Computed values

Hf₃ZrN₄ (P-6m2, #187)
functional: DFT-PBEsol
shear modulus (VRH average): 173.7 GPa
aggregate Young's modulus Y (VRH): 430.5 GPa
second-order elastic constant C11: 539.3 GPa
second-order elastic constant C12: 148.6 GPa
second-order elastic constant C13: 134.8 GPa
second-order elastic constant C33: 565.3 GPa

Ti₃RuOs₂ (P-3m1, #164)
functional: DFT (LDA)
cell volume per atom: 14.0 Å^3/atom

antifluorite sodium sulphide, under biaxial strain of -3% in the (110) plane
functional: DFT-PBEsol
cell volume per atom: 21.9 Å^3/atom
expt.: unstrained Na2S (Fm-3m): volume 23.39 Å³/atom (diffraction)

Ni₂TlS₂ (I4/mmm, #139)
functional: PET-OMAD-S (machine-learned potential)
wavenumber of the lowest-lying optical phonon at the Brillouin zone centre (negative if imaginary): 35.68 cm-1

TiNiSi (F-43m), -1.2% uniaxial strain along [001]
functional: DFT-PBEsol
cell volume per atom: 13.9 Å^3/atom
expt.: unstrained TiNiSi (Pnma): volume 13.19 Å³/atom (diffraction)

AlGaP₂ (P-4m2, #115)
functional: DFT-PBEsol
D_calc: 3.246 g cm⁻³
nearest-neighbor distance averaged over all atoms: 2.361 Å
average distance between Ga and its 4 nearest neighbours: 2.361 Å
average distance between Al and its 4 nearest neighbours: 2.363 Å

CaSi2 (I4/mmm)
functional: SCAN
N(E) within ~0.2 eV of EF: 0.360 states/eV per atom
mean Fermi speed: 6.895 10⁵ m/s

Zn₂STe (P3m1, #156)
functional: DFT (LDA)
electron band mass: 0.14 m_0